Calculated properties

WMo2NbSe8 (Pmm2, No. 25) (biaxial ε_∥ = +1.5%, (010) plane) was studied in GFN1-xTB (tight binding), where its cell volume per atom equals 19.4 Å3/atom.

Si5GeN8 (Pm) (+1% biaxial strain in the (001) plane) was studied in GFN1-xTB (tight binding), where its cell volume per atom equals 11.7 Å3/atom.

Within GFN1-xTB (tight binding), ordered In0.4Ga0.4Al0.2As (Cm, No. 8) (under uniaxial strain of +1% in the [001] direction) is found to have a cell volume per atom of 24.1 Å3/atom.

SnAgCo2 (Fm-3m, No. 225) was studied in LAK (remark: not the ground state; doubtful: the cell isn't fully relaxed), where its cell volume per atom equals 17.0 Å3/atom.

SnMoS2Te2 (P-6m2, No. 187) (pressurized to 1.5 GPa) was studied in rev-vdW-DF2, where its cell volume per atom equals 22.8 Å3/atom.

Within GGA-PBEsol, NiRuHf2 (P4/mmm, No. 123) (biaxial ε_∥ = -1%, (001) plane) is found to have a cell volume per atom of 15.9 Å3/atom.

ordered Hf0.5Zr0.5FeAl (P-62m, No. 189) was studied in GGA-PBEsol, where its cell volume per atom equals 15.2 Å3/atom.

4H-CdI2 (P63mc) was studied in LDA, where its cell volume per atom equals 33.7 Å3/atom. When CdI2 (P3m1) is measured, the volume is 35.47 Å³/atom (diffraction).

GeSi2 (P-3m1, No. 164) (under uniaxial strain of -1.2% in the [1-100] direction) was studied in Tersoff (force field), where its cell volume per atom equals 20.7 Å3/atom.

NiCo2Fe (I4/mmm, No. 139) was studied in EAM (force field), where its cell volume per atom equals 11.2 Å3/atom.

Within PET-OMat-S (machine-learned potential), SnSi6C7 (I-4m2, No. 119) is found to have a cell volume per atom of 11.2 Å3/atom.

Within GGA-PBE, ordered Sn0.5Ge0.5N (I-42d, No. 122) (pressurized to 3 GPa) is found to have a cell volume per atom of 14.4 Å3/atom.

SnZrPb2O6 (R3m, No. 160) was studied in LDA, where its cell volume per atom equals 13.7 Å3/atom.

ordered Mg0.5Zn0.5O (P-4m2, No. 115) (biaxial ε_∥ = +0.5%, (001) plane) was studied in LDA, where its cell volume per atom equals 11.6 Å3/atom.

ordered TlGaSe0.5Te1.5 (Fmm2, No. 42) (under uniaxial strain of +1.5% in the [100] direction) was studied in LDA, where its cell volume per atom equals 28.2 Å3/atom.

Within AM05, Pb2SnTiS6 (Amm2) (at 2 GPa) is found to have a cell volume per atom of 23.1 Å3/atom.

α-WO3 (P4/nmm, No. 129) (pressurized to 8 GPa) was studied in r²SCAN, where its cell volume per atom equals 13.5 Å3/atom. As measured, WO3 (P4/nmm) at ambient pressure has a volume of 13.83 Å³/atom (diffraction).

Within MACE-MPA-0 (machine-learned potential), GaGe (I-4m2, No. 119) is found to have a cell volume per atom of 19.2 Å3/atom.

Within GGA-PBE, ordered HgS0.25Se0.5Te0.25 (Cm, No. 8) is found to have a cell volume per atom of 31.3 Å3/atom.

Within SevenNet-l3i5+D3(BJ) (machine-learned potential), PbCs2Cl3I3 (R3m, No. 160) is found to have a cell volume per atom of 38.5 Å3/atom.

Within GGA-PBEsol, Nb5N6 (P6_3/mcm, No. 193) (biaxial ε_∥ = -1.5%, (0001) plane) is found to have a cell volume per atom of 10.7 Å3/atom. In experiments on unstrained Nb5N6 (P63/mcm), the volume is 11.02 Å³/atom (diffraction).

Within PBE+D3(BJ), ordered InTe0.5Se0.5 (Cm, No. 8) is found to have a cell volume per atom of 32.1 Å3/atom.

Within r²SCAN, CuRhAs (P-62m) is found to have a cell volume per atom of 14.3 Å3/atom.

Within MACE-MPA-0 (machine-learned potential), Mo3Ta3N4 (P4mm, No. 99) is found to have a cell volume per atom of 11.8 Å3/atom.

Within GGA-PBEsol, cubic GeTe (biaxial ε_∥ = -3%, (001) plane) is found to have a cell volume per atom of 24.2 Å3/atom. Experimentally, unstrained GeTe (Fm-3m) has a volume of 26.81 Å³/atom (diffraction).

Within r²SCAN, 4H-GeC (P63mc) is found to have a cell volume per atom of 12.0 Å3/atom.

Within rev-vdW-DF2, FeC2N2S2 (C2/m, No. 12) is found to have a cell volume per atom of 16.1 Å3/atom. In experiments on it, the volume is 16.92 Å³/atom (10 K, diffraction).

wurtzite GaSb (biaxial ε_∥ = -0.5%, (0001) plane) was studied in GGA-PBEsol, where its cell volume per atom equals 28.3 Å3/atom.

ordered Ni2Ge0.25Si0.75 (Imm2, No. 44) (pressurized to 6 GPa) was studied in GFN1-xTB (tight binding), where its cell volume per atom equals 11.7 Å3/atom.

Ni2CoRuSi8 (R-3m, No. 166) (biaxial ε_∥ = +2.4%, (11-20) plane) was studied in GGA-PBE, where its cell volume per atom equals 13.9 Å3/atom.

Within GGA-PBEsol, SnPbSeTe (P4/mmm, No. 123) is found to have a cell volume per atom of 30.1 Å3/atom.

Within PET-MAD-S 1.6 (machine-learned potential), In2PbO4 (Ama2, No. 40) is found to have a cell volume per atom of 18.3 Å3/atom.